DFT results

## YUAs₂ (R3̄m)
PBE results
max. atomic moment: 2.08 μ_B
magnetization: 0.00 T
modulus of the electron spin polarization P(EF): 0.0 %
FM stabilisation energy against the most favourable competing order: -12 meV per magnetic atom

## Ge₃SiI₆ (P3m1)
r2SCAN+rVV10 results
V/N: 34.1 Å³ per atom

## OsSi₂ (Cmce)
r2SCAN results
theoretical band gap Eg: 1.10 eV
expt.: band gap 1.4 eV (approximate, from intrinsic conduction, high-temperature resistivity)

## scheelite-type BaWO4 (I41/a)
r2SCAN+rVV10 results
V/N: 16.5 Å³ per atom

## AsTeCl (Amm2)
HSE06 results
theoretical minimum vertical gap between the valence and conduction bands: 1.88 eV

## cubic double perovskite Sr₂AlTaO₆, non-spin-polarized
PBE results
formation energy per atom: -3.06 eV per atom

## Ag₂NiO₂ (P3̄m1)
PBEsol results
net magnetization: 0.00 μB per atom

## Li2BeF4 (R-3)
DD-r2SCANH results
DD-r²SCANH Eg(min. direct) − Eg(fundamental): 0.00 eV

## KTcO(PO₄) (C2/c)
HSE06 results
formation energy per atom: -2.02 eV per atom

## FeF₃ (Imma)
r2SCAN+U results
theoretical minimum vertical gap between the valence and conduction bands: 4.19 eV

## λ-MnO₂, double counting: following, kelvin: 600
PBEsol+DMFT at 600 K with no U on the anions results
minimum of the magnetic-ion character at the VBM and at the CBM (DMFT, 0 if gapless or if the gap is set by a wide band): 57 %

## NaCa₃ScS₅ (Cm)
HSE06 results
theoretical band gap Eg: 3.00 eV

## LiH₃F₄ (Cmc2₁)
r2SCAN results
formation energy per atom: -2.03 eV per atom

## RbEr(SO4)2 (R32)
r2SCAN results
V/N: 15.4 Å³ per atom

## PbMgO₃ (R3c)
HSE06 results
theoretical band gap Eg: 2.18 eV

## HeAlF3 (Pm-3m)
DD-r2SCANH results
DD-r²SCANH Eg(min. direct) − Eg(fundamental): 0.80 eV

## Li₅C₃S₂ (P3̄m1)
PBE results
density: 1.56 g/cc
cohesive energy: 4.50 eV per atom
total density of states (TDOS) at EF: 0.24 per eV per atom

## RbTcF₄ (C2/c)
PBE0 results
formation energy per atom: -2.51 eV per atom

## BaFe₂Si₂O₈ (P31m)
r2SCAN+U results
net magnetization: 0.00 μB per atom

## Ni2ZnGa2Bi (R-3m), no spin
r2SCAN results
formation energy per atom: -0.26 eV per atom

## CdCrCl₄ (I4₁md)
PBE results
V/N: 25.6 Å³ per atom

## LiBiO₂ (C2/c)
r2SCAN+rVV10 results
V/N: 14.7 Å³ per atom
expt.: LiBiO2 (Ibam): volume 14.51 Å³/atom (diffraction)

## Sn₃WO₆ (R3m)
r2SCAN results
net magnetization: 0.00 μB per atom

## RbKAuAs (P21/m)
HSE06 results
theoretical band gap Eg: 1.53 eV

## MoO₂Cl₂ (P4/mbm)
PBE results
net magnetization: 0.00 μB per atom

## Cr4MnCoC2 (Pmc21)
PBE results
net magnetization: 0.00 μB per atom

## V₃O₄ (I4₁md)
r2SCAN+U results
density: 4.77 g/cc

## Co₂Ni₃Zn₅ (Cmmm)
r2SCAN results
V/N: 11.8 Å³ per atom

## NaGe₂N₃ (Cmc2₁)
r2SCAN results
formation energy per atom: -0.34 eV per atom

## Li2Mn13Ge5 (R3m)
PBE results
V/N: 12.1 Å³ per atom

## CdAs2O6 (C2/m)
r2SCAN+rVV10 results
K0: 61 GPa

## VMoCo₂ (Fm3̄m)
r2SCAN results
formation energy per atom: 0.01 eV per atom